{"compound": "beta-FeB(001) surface", "system": "6.0 Å thick film", "method": "SevenNet-0 (machine-learned potential)", "specific surface energy [J m⁻²]": 2.58}
{"compound": "C3 Hf4 N1", "space_group": "Pm3̄m, No. 221", "system": "Se_{C} defect, sublattice concentration 1/12", "method": "PET-OMat-S (machine-learned potential)", "substitution energy E_sub [eV]": 2.32}
{"compound": "L11 NiCu(101̄0) surface", "space_group": "R3̄m, No. 166", "system": "5.8 Å thick film", "method": "SevenNet-0 (machine-learned potential)", "specific surface energy [J m⁻²]": 1.64}
{"compound": "Au9 Cd3 Pb2 Sn1", "space_group": "R3, No. 146", "method": "MACE-MPA-0 (machine-learned potential)", "Voigt–Reuss–Hill shear modulus [GPa]": 10.00, "aggregate Young's modulus Y (VRH) [GPa]": 28.54, "highest phonon frequency at q = 0 for the cell used in the calculation [cm-1]": 132.6, "Poisson's ratio (Voigt–Reuss–Hill average)": 0.427, "longitudinal sound speed in the polycrystalline material [km/s]": 2.474, "transverse elastic wave velocity in the polycrystal [km/s]": 0.882}
{"compound": "ordered W₀.₅Mo₀.₅O₃", "space_group": "Pm, No. 6", "system": "freestanding sheet, layer count 2", "method": "LAK", "remark": "doubtful", "electron affinity (EA) [eV]": 6.97}
{"compound": "Mo2S2SeTe", "space_group": "P3m1", "system": "Br substituting for Se, 1 in 4", "method": "r²SCAN+D3(BJ)", "substitution energy E_sub [eV]": 1.14}
{"compound": "pyrochlore In₂Ge₂O₇", "system": "neutral Cuᵢ defect, 44-atom supercell, elemental reference states", "method": "revPBE+D3(BJ)", "remark": "doubtful: it includes the strain energy of another functional's geometry", "ΔE_f [eV]": 4.70}
{"compound": "Cl1 Cs1 F1 H1(010) surface", "space_group": "Ima2, No. 46", "system": "10.3 Å thick film", "method": "LAK", "remark": "doubtful: it includes the strain energy of another functional's geometry", "specific surface energy [J m⁻²]": 0.19}
{"compound": "gray tin (Sn)", "method": "PET-MAD-S 1.6 (machine-learned potential)", "longitudinal sound speed in the polycrystalline material [km/s]": 3.388, "transverse elastic wave velocity in the polycrystal [km/s]": 1.858, "θ_D from the mean sound velocity [K]": 187.4, "observed": "Debye temperature 210 K (gray); Sn (I41/amd): longitudinal speed of sound 3380 m/s, or 3.38 km/s (293 K), transverse speed of sound 1.67 km/s (polycrystal, 295 K)"}
{"compound": "ZnAgZr4", "space_group": "Cmmm", "method": "DFT (PBE)", "heat of formation [eV per atom]": -0.13}
{"compound": "chalcopyrite AgInSe₂", "method": "PET-OMat-S (machine-learned potential)", "heat of formation [eV per atom]": -0.43, "observed": "formation enthalpy -241.8 kJ/mol"}
{"compound": "O1 S1 Th1(100) surface", "space_group": "P4/nmm, No. 129", "system": "3.9 Å thick film", "method": "TPSS", "remark": "doubtful: it includes the strain energy of another functional's geometry", "specific surface energy [J m⁻²]": 0.65}
{"compound": "Li2Bi2Se3S", "space_group": "Imm2", "system": "(100) surface, 11.2 Å film", "method": "DFT-LDA", "nearest-neighbor distance averaged over all atoms [angstrom]": 2.630, "separation of the film's two opposite outermost atomic planes [angstrom]": 8.630, "minimum distance between any two atoms [angstrom]": 2.528}
{"compound": "CaSnGeO5", "space_group": "C2/c", "method": "DFT (PBEsol)", "cell volume per atom [Å³ per atom]": 12.9}
{"compound": "ordered Si₀.₇₅Ge₀.₂₅O₂", "space_group": "C2, No. 5", "system": "neutral Vac_{Si} defect (site 1 of 2), 24-site supercell", "method": "r2SCAN meta-GGA", "remark": "doubtful", "largest local spin magnetic moment μ_spin [μ_B]": 0.855}
{"compound": "Ge3Si", "space_group": "P3m1", "system": "(11-20) surface, 9.9 Å film, hydrogen-capped", "method": "DFT (PBEsol)", "γ (relative to bulk and molecular H₂) [J m⁻²]": 0.318}
{"compound": "ordered In₂.₅Al₀.₅BP₄", "space_group": "Pm, No. 6", "method": "HSE06@PBE", "calculated band gap E_g [eV]": 0.87}
{"compound": "ilmenite NaBiO₃(112̄0) surface", "space_group": "R3̄, No. 148", "system": "11.2 Å thick film", "method": "HSE06 hybrid DFT", "calculated band gap E_g [eV]": 2.38, "observed": "bulk NaBiO3 (R-3): band gap 2.53 eV"}
{"compound": "half-Heusler TiCoSb(110) surface", "system": "10.4 Å thick film", "method": "DFT (PBE)", "ionization energy [eV]": 4.30}
{"compound": "half-Heusler TiPtSn", "space_group": "F-43m", "system": "neutral Pt-on-Ti antisite, 24-atom cell, from the pure elements", "method": "DFT (PBE)", "remark": "doubtful: it includes the strain energy of another functional's geometry", "ΔE_f [eV]": 3.26}
{"compound": "spinel Sn₃N₄", "space_group": "Fd3̄m, No. 227", "system": "neutral Vac_{N} defect, 28-site supercell", "method": "PBE+D3", "remark": "doubtful", "total spin moment per cell [μ_B]": 0.333, "largest local spin magnetic moment μ_spin [μ_B]": 0.028}
{"compound": "BeHg2Zn", "space_group": "P21", "system": "(001) surface, 12.6 Å film", "method": "PW91", "E_vac − E_F [eV]": 4.39}
{"compound": "C6 Li1 Na5(010) surface", "space_group": "Imm2, No. 44", "system": "6.1 Å thick film", "method": "WC", "remark": "doubtful: it includes the strain energy of another functional's geometry", "specific surface energy [J m⁻²]": 0.46}
{"compound": "Cd2SSe", "space_group": "R3m", "system": "(11-20) surface, 8.6 Å film", "method": "DFT (PBEsol)", "remark": "doubtful: it includes the strain energy of another functional's geometry", "specific surface energy [J m⁻²]": 0.36}